Calculated properties

Formula & Symmetry & Case & experiment & Method & Remark & Result \\
\hline
trigonal Ge2 Sn1 & No. 156 & - & - & PBEsol & - & average DOS within approximately ±0.4 eV of the Fermi level 0.154 states/eV per atom \\
TiMo3Co8 & P-4m2 & +2% biaxial strain in the (001) plane & - & PBEsol & - & average DOS within approximately ±0.4 eV of the Fermi level 1.611 states/eV per atom; spin polarization near the Fermi level -13.01 %; maximum spin magnetic moment on a single atom 0.594 μ_B; mean in-plane normal stress in the tension-positive convention 7.912 GPa \\
trigonal Re1 S4 W1 & No. 164 & - & - & rev-vdW-DF2 & doubtful & average DOS within approximately ±0.4 eV of the Fermi level 0.464 states/eV per atom \\
rutile VO2 & - & ISPIN = 1 & - & PBE & - & average DOS within approximately ±0.4 eV of the Fermi level 0.804 states/eV per atom; ΔE with respect to the FM-initialized state 84.10 meV per V atom \\
orthorhombic C1 N3 Zr8 & No. 21 & P = 4 GPa & - & PBEsol & - & average DOS within approximately ±0.4 eV of the Fermi level 0.490 states/eV per atom \\
FeNbO2Se2 & P2/m & spins ferromagnetic & - & PBEsol & - & average DOS within approximately ±0.4 eV of the Fermi level 0.570 states/eV per atom; spin polarization near the Fermi level -31.50 %; maximum spin magnetic moment on a single atom 2.964 μ_B \\
monoclinic Nb3 Ni4 Si4 W1 & No. 6 & ε_biax = -0.8% in the (001) plane & - & PBEsol & - & average DOS within approximately ±0.4 eV of the Fermi level 0.571 states/eV per atom; E_strained − E_unstrained 2.188 meV per atom; mean in-plane normal stress in the tension-positive convention -3.100 GPa \\
orthorhombic B5 P6 Sb1 & No. 38 & in the AlB5P6 lattice & - & LDA & - & average DOS within approximately ±0.4 eV of the Fermi level 0.279 states/eV per atom \\
ReMo3SSe7 & P3m1 & - & - & GFN1-xTB (tight binding) & doubtful: it relaxed to a cell whose proportions differ from the given one's by over 8% & average DOS within approximately ±0.4 eV of the Fermi level 0.285 states/eV per atom \\
monoclinic C2 Ge1 Si3 & No. 8 & - & - & GFN1-xTB (tight binding) & - & average DOS within approximately ±0.4 eV of the Fermi level 0.175 states/eV per atom \\
trigonal Mo2 Nb1 S8 Ti1 & No. 156 & uniaxially strained by -1% along [1-100] & - & GFN1-xTB (tight binding) & - & average DOS within approximately ±0.4 eV of the Fermi level 0.426 states/eV per atom; E_strained − E_unstrained 0.583 meV per atom; uniaxial stress σ (positive in tension) -1.226 GPa \\
monoclinic Hf1 O8 V1 W2 & No. 10 & - & - & PBEsol & - & average DOS within approximately ±0.4 eV of the Fermi level 0.420 states/eV per atom; spin polarization near the Fermi level 55.64 %; maximum spin magnetic moment on a single atom 1.680 μ_B \\
orthorhombic Re1 S8 W3 & No. 25 & uniaxially strained by +2.4% along [001] & - & PBE+D3(BJ) & - & average DOS within approximately ±0.4 eV of the Fermi level 0.216 states/eV per atom; E_strained − E_unstrained 5.779 meV per atom; uniaxial stress σ (positive in tension) 4.437 GPa \\
hexagonal Al1 Hf2 N3 Ti2 & No. 194 & ε_biax = +2% in the (0001) plane & - & PBE & - & average DOS within approximately ±0.4 eV of the Fermi level 0.323 states/eV per atom; E_strained − E_unstrained 11.18 meV per atom; mean in-plane normal stress in the tension-positive convention 6.983 GPa \\
tetragonal As1 Li1 Mn1 & No. 129 & ε_biax = +0.5% in the (001) plane & As1 Li1 Mn1 (P4/nmm): ordered moment 3.72 μB (for Mn, at 1.6 K, by neutron diffraction, on a powder) & LDA & - & average DOS within approximately ±0.4 eV of the Fermi level 0.336 states/eV per atom; maximum spin magnetic moment on a single atom 3.229 μ_B \\
trigonal As3 In6 P1 Sb2 & No. 156 & - & - & PBEsol & - & average DOS within approximately ±0.4 eV of the Fermi level 0.477 states/eV per atom \\